1. RuMo (P6̄m2), +1.6% biaxial strain in (0001), no Poisson relaxation: PBEsol lowest optical phonon frequency at Γ (imaginary shown as negative) 131.7 1/cm
2. ZrSiO4 (Cmmm), at 5 GPa: PET-OMAD-S+D3(BJ) (machine-learned potential) V/N 9.9 Å³ per atom [measured: ZrSiO4 (I41/amd) at ambient pressure: volume 10.95 Å³/atom (diffraction)]
3. AuPtCs₂F₆ (Fm3̄m): revPBE density of states within about 0.2 eV of the Fermi energy 0.181 states/eV per atom
4. B2 AlNi (Pm3̄m), uniaxial [110] strain of +2%: WC density of states within about 0.2 eV of the Fermi energy 0.428 states/eV per atom, average Fermi velocity 6.897 10⁵ m/s
5. ReSSe (P1̄), (001) plane strained biaxially by -1%: PBE+D3(BJ) V/N 18.8 Å³ per atom
6. VTi₄CN₄ (Immm), -1.5% biaxial strain in (001), no Poisson relaxation: PBE density of states within about 0.2 eV of the Fermi energy 0.444 states/eV per atom
7. Mg₂SiGeO₆ (R3), (0001) plane strained biaxially by +1.5%: GW (G0W0@PBE) theoretical bandgap energy 7.18 eV
8. Ga₄PBi₂Sb (I4̄2m), uniaxial [001] strain of +4.5%: HSE03 theoretical bandgap energy 0.00 eV
9. VWC₂ (Pmm2), (100) plane strained biaxially by -2.25%: r2SCAN density of states within about 0.2 eV of the Fermi energy 0.674 states/eV per atom, average Fermi velocity 3.269 10⁵ m/s, total energy per atom referenced to zero strain 23.53 meV atom⁻¹, average in-plane normal stress (+ tensile, − compressive) -17.52 GPa
10. SnGeBi4Te8, sheet: PBEsol (remark: doubtful: it includes the strain energy of another functional's geometry) ΔE_f -0.17 eV atom⁻¹
11. AlSc₃YN₅ (Imm2), +2.4% biaxial strain in (010), no Poisson relaxation: r2SCAN nearest-neighbor distance averaged over all atoms 2.233 Å, min. Y–1NN distance 2.296 Å, d_max from Y to its first coordination shell 2.438 Å
12. Ba2ScTaO6 (P4/mmm): HSE06+D3(BJ)-ATM theoretical direct band gap 2.631 eV [measured: Ba2ScTaO6 (Fm-3m): band gap 4.66 eV (powder, diffuse reflectance)]
13. SnGeO₄ (Cmmm), uniaxial [001] strain of -3%: LDA theoretical direct band gap 1.144 eV
14. NbP (Fm3̄m): SevenNet-l3i5 (machine-learned potential) Voigt–Reuss–Hill shear modulus 38.05 GPa, E_Hill 105.3 GPa, elastic tensor component C11 351.3 GPa, elastic tensor component C12 50.67 GPa, elastic tensor component C44 7.21 GPa, VRH Poisson's ratio 0.384
15. Mg6SiO8 (P63mc): PBE V/N 14.8 Å³ per atom
16. anatase (TiO₂): rev-vdW-DF2 (remark: doubtful: the differences between the cells may be largely numerical noise or rounding; without LO-TO splitting) top zone-centre optical mode 625 1/cm [measured: highest zone-centre phonon 639 cm⁻¹ (anatase, powder, Raman)]